First-principles data

TeSe [P3_121, #152] by G0W0 with spin-orbit coupling -> computed band gap 0.9 eV [experimental value: Se0.5Te0.5 (alloy, P3121): optical gap 0.75 eV (approximate, nominal composition, optical absorption)]
TlBi4V5W4O32 [P1, #1] by r²SCAN+rVV10 -> density 7.24 g/cm³, energy above competing phases 38 meV/atom, cohesive energy 5.67 eV/atom
SrGd2HfO6 [Cmc2_1, #36] by r2SCAN -> net moment 0.0 μB per atom
ThRh2As [Cmcm, #63] by r²SCAN+rVV10 -> density 11.24 g/cm³, cohesive energy 6.25 eV/atom, states at Fermi level 0.668 per eV per atom
CaNi2O2 [P-3m1, #164] by r2SCAN -> largest atomic moment 1.32 μB, magnetisation 0.00 T
Cu3NbO4(112) surface [I-42m, #121] by r2SCAN (remark: perhaps lowered by a distortion) -> surface energy 0.3 J/m²
TlGa2(BO3)3 [P-3c1] by r²SCAN+rVV10 -> mean electron mass 0.69 electron masses
AgZn2AlTe4 [P-42m, #111] by G0W0 from r²SCAN (with r²SCAN's spin-orbit coupling added) -> computed least direct gap by G0W0 with spin-orbit coupling 1.71 eV, computed excess of the least direct gap over the band gap by G0W0 with spin-orbit coupling 0.00 eV
Ta2Nb3C4 [C2/m], (101) surface by r2SCAN -> surface energy 2.1 J/m²
Ca5Ta4O15 [P321, #150] by r2SCAN -> shear modulus 74 GPa, Young's modulus 193 GPa
Li2ZrTeO6(10-17) surface [R3, #146] by r2SCAN -> surface energy 1.5 J/m²
SbAsO4 [Pnma, #62] by r2SCAN -> volume 16 Å³ per atom [experimental value: SbAsO4 (P21/m): volume 14.65 Å³/atom (diffraction)]
Pd3Pb3Bi4 [Cmcm, #63] by r²SCAN+rVV10 -> net moment 0.0 μB per atom
CoNiAs [Amm2, #38] by r2SCAN -> energy of formation -0.1 eV per atom
BaMoO4 [Pnma] by r²SCAN+U -> energy of formation -2.6 eV per atom [experimental value: BaMoO4 (I41/a): formation enthalpy -373.8 kcal/mol (298 K)]
Cu3Sb [P-3, #147] by r2SCAN -> bulk modulus 96 GPa
ordered TlGaSe1.5S0.5 [C2/c, #15] by r2SCAN -> shear modulus 10 GPa, Young's modulus 26 GPa
NiS2O7 [P21] by r²SCAN+U -> density 3.02 g/cm³, energy above competing phases -46 meV/atom
Pd2ZnSi [P21], (100) surface by r2SCAN -> work function 4.7 eV
MgF2(111) surface [Fd-3m, #227] by r²SCAN+rVV10 (remark: may be polar) -> surface energy 0.8 J/m²
Zr2Ru3OsSi2 [R3m, #160] by DD-RSH-CAM with spin-orbit coupling -> computed band gap 0.8 eV
Sr3Lu(BO3)3 [R-3, #148] by HSE06 -> energy of formation -3.0 eV per atom
CaLa2ZrO6 [P21/c] by HSE06 -> energy of formation -3.5 eV per atom
LaPtCd2(113) surface [Cmcm, #63] by r²SCAN+rVV10 -> surface energy 1.2 J/m²
Sr3Hg9TeS11 [P1, #1] by r²SCAN+rVV10 -> density 6.75 g/cm³
CsGdI4 [Pbcm, #57] by HSE06 -> computed least direct gap 3.34 eV
CaLaIrSn [Pnma] by r2SCAN -> volume 28 Å³ per atom
TlTa12S8 [C2, #5] by r2SCAN -> net moment 0.0 μB per atom
RhCuGa2 [P4222] by r²SCAN+rVV10 -> net moment 0.0 μB per atom
tetragonal AgO by r2SCAN -> density 7.65 g/cm³, energy above competing phases -30 meV/atom, cohesive energy 3.01 eV/atom [experimental value: AgO (P21/c): density 7.44 g/cm³ (298 K)]
CsSrCaLaMg8Al8N16(110) surface [I-4, #82] by r2SCAN (remark: may be polar) -> surface energy 1.6 J/m²
Cu12SnSi5O18 [P1] by B3LYP -> density 4.34 g/cm³, energy above competing phases 145 meV/atom